DFT results

At the SevenNet-0+D3(BJ) (machine-learned potential) level, tetragonal CdSn2ZnO4 (space group P4mm, #99) shows a ΔEf of -1.12 eV atom⁻¹.
According to PBEsol, cubic SrCaHfZrO6 (space group F-43m, #216) has a V/N of 13.8 Å3/atom.
According to GW (G0W0@PBE), wurtzite InP (space group P63mc) has a calculated band-gap energy of 1.27 eV. As measured, InP (P63mc) has a band gap of 1.42 eV (nanostructure, 300 K, photoluminescence).
At the r2SCAN level, tetragonal Rb2KCrF7 (space group P4/mbm, #127) shows a maximum site-projected spin moment of 1.960 μ_B.
According to AM05, tetragonal PbGeSi14 (space group P-42m, #111) has a V/N of 21.4 Å3/atom.
At the LDA level, monoclinic TeSe5 (space group C2, #5) (+0.5% biaxial strain in the (010) plane) shows a calculated band-gap energy of 0.19 eV.
According to HSEsol, a two-dimensional (2D) nanosheet of Ge2PBr (+2% biaxial strain in its plane) has a VBM depth below vacuum of 5.86 eV.
At the PBEsol level, Mg3ZnS4 (space group P3m1) (remark: doubtful: it includes the strain energy of another functional's geometry) shows a ΔEf of -1.26 eV atom⁻¹.
At the GFN1-xTB (tight binding) level, monoclinic InGaAlP3 (space group Cm, #8) shows a V/N of 23.1 Å3/atom.
According to PBE, orthorhombic scandium niobate (space group Cmmm, #65) (-0.75% uniaxial strain along [100]) has a calculated band-gap energy of 2.16 eV. Measurements on unstrained ScNbO4 (monoclinic wolframite-type, P2/c) find a band gap of 4.8 eV (powder, UV-vis diffuse reflectance).
According to SevenNet-l3i5 (machine-learned potential), rosiaite-type lead metaantimonate (at 3 GPa) has a V/N of 14.8 Å3/atom. In the lab, PbSb2O6 (P-31m) at ambient pressure shows a volume of 14.49 Å³/atom (diffraction).
At the PET-MAD-S 1.6+D3(BJ) (machine-learned potential) level, HfSiC2 (space group R3m) (-1% biaxial strain in the (0001) plane) shows a V/N of 12.8 Å3/atom.